Formula & Space group & Functional & Remark & Result & experiment \\
\hline
MnPCl8 & P42/n & DFT-PBE & - & formation energy -0.8 eV per atom & - \\
Cr2CoO7 & R-3c, rhombohedral & r2SCAN+U & - & density 2.86 g/cm³; energy above competing phases 7 meV/atom & - \\
Rh3Fe3Si2 & P-4m2, tetragonal & DFT-r2SCAN & - & formation energy -0.5 eV per atom & - \\
Sr2AuIn7 & P4mm & DFT-r2SCAN & - & density 7.08 g/cm³; energy above competing phases -4 meV/atom; cohesive energy 2.87 eV/atom; states at Fermi level 0.24 per eV per atom & - \\
clinopyroxene InNaGe2O6 & - & DFT-r2SCAN & - & formation energy -1.9 eV per atom & - \\
VHgAgO4 & Imma, orthorhombic & r2SCAN+U & - & density 6.96 g/cm³; energy above competing phases 30 meV/atom & - \\
Ga5As3Te3 & Cm, monoclinic & DFT-PBE & - & volume 27 Å³ per atom & - \\
SnPt5Th & R-3, rhombohedral & DFT-PBEsol & - & volume 18 Å³ per atom & - \\
NiFeB & P4/mbm, tetragonal & DFT-r2SCAN & - & largest atomic moment 2.36 μB; magnetisation 1.16 T; size of the spin polarisation at Fermi level 66 %; lead of parallel spins over the best other order 15 meV per magnetic atom & - \\
NpK2RbO4 & P4/mmm, tetragonal & DFT-r2SCAN & the magnetic order is undecided & largest atomic moment 1.26 μB; magnetisation 0.00 T; size of the spin polarisation at Fermi level 0.0 % & - \\
RuCoTa2 & Fm-3m, cubic & DFT-r2SCAN & - & volume 15 Å³ per atom & - \\
CdBiSe2Br & Pnma, orthorhombic & r2SCAN+rVV10 & - & theoretical band gap 1.8 eV & - \\
Rb2ZnO2 & Ibam & DFT-r2SCAN & - & density 4.73 g/cm³; energy above competing phases 8 meV/atom; cohesive energy 3.15 eV/atom & - \\
divanadium hydride & C222, orthorhombic & DFT-r2SCAN & - & magnetic moment 0.0 μB per atom & - \\
Ti3La2O9 & P4/mmm, tetragonal & r2SCAN+U & - & bulk modulus 193 GPa; shear modulus 82 GPa; Young's modulus 215 GPa & - \\
ThCoGe & P4/nmm & DFT-r2SCAN & - & theoretical band gap 0.0 eV & - \\
BiY2As & Fd-3m, cubic & DFT-r2SCAN & - & magnetic moment 0.0 μB per atom & - \\
Mg2La & P6_3/mmc, hexagonal & DFT-r2SCAN & - & density 3.66 g/cm³; energy above competing phases 13 meV/atom; cohesive energy 2.59 eV/atom; states at Fermi level 0.96 per eV per atom & Mg2La (Fd-3m): density = 3.677 g/cm³ \\
Co3NbB2 & R-3m, rhombohedral & DFT-PBE & - & volume 10 Å³ per atom & - \\
Co3InSnS2 & R-3m & DFT-PBE & - & formation energy -0.4 eV per atom & - \\
Cs2MgTe2O6 & R-3m, rhombohedral & r2SCAN+rVV10 & - & magnetic moment 0.0 μB per atom & - \\
OsMoB & Pnma, orthorhombic & DFT-PBE & - & theoretical band gap 0.0 eV & - \\
FeSc3C4 & Immm, orthorhombic & DFT-r2SCAN & - & volume 11 Å³ per atom & volume = 11.16 Å³/atom (293 K, diffraction) \\
AgIn3Te5 & C222 & DFT-r2SCAN & - & volume 36 Å³ per atom & - \\